First-principles data

In4PAsSb2 (Amm2) was studied in optPBE-vdW, where its cell volume per atom equals 33 Å^3/atom. Within DFT-r2SCAN, SnC$_2$N$_4$ (Pn$\bar{3}$m) is found to have a cell volume per atom of 28 Å^3/atom. Within DFT-HSE06, Pb$_2$O$_3$ (Pnma) is found to have a cell volume per atom of 15 Å^3/atom. In experiments on Pb2O3 (P21/c), the volume is 15.28 Å³/atom (diffraction). Within DFT-HSE06, PdInPb (Ima2) is found to have a cell volume per atom of 22 Å^3/atom. NaMg$_2$AlSe$_2$S$_2$ (Fmm2) was studied in DFT-r2SCAN, where its cell volume per atom equals 24 Å^3/atom. Within DFT-r2SCAN, PtAu (P6$_3$/mmc) is found to have a cell volume per atom of 16 Å^3/atom. Ba$_3$TaN$_3$ (Cmcm) was studied in DFT-PBEsol, where its cell volume per atom equals 23 Å^3/atom. Within DFT-PBEsol, SnGe$_6$Se$_2$S$_3$Te$_2$ (Imm2) is found to have a cell volume per atom of 23 Å^3/atom. Within PBEsol+D3(BJ), KMgSbCl6 (P312) (remark: doubtful: it relaxed to a cell whose proportions differ from the given one's by over 8%) is found to have a cell volume per atom of 26 Å^3/atom. Within DFT-r2SCAN, WRuCoSi3 (Pmm2) is found to have a cell volume per atom of 15 Å^3/atom. Within PBEsol+D3(BJ), In$_2$S$_3$ (R$\bar{3}$c) is found to have a cell volume per atom of 22 Å^3/atom. Experimentally, it has a volume of 21.83 Å³/atom (diffraction). Ga$_3$Al$_2$P$_4$Sb (Imm2) was studied in r2SCAN+rVV10, where its cell volume per atom equals 22 Å^3/atom. LaYO$_3$ (P6/mmm) was studied in SevenNet-0 (machine-learned potential), where its cell volume per atom equals 21 Å^3/atom. Mg$_2$GeSiO$_6$ (P2$_1$/c) was studied in DFT-r2SCAN, where its cell volume per atom equals 9 Å^3/atom. Within DFT-PBEsol, Hf$_2$Nb$_2$Zn (I4/mmm) is found to have a cell volume per atom of 18 Å^3/atom. Ga$_6$AlInAs$_7$Sb (Cm) was studied in DFT-r2SCAN, where its cell volume per atom equals 24 Å^3/atom.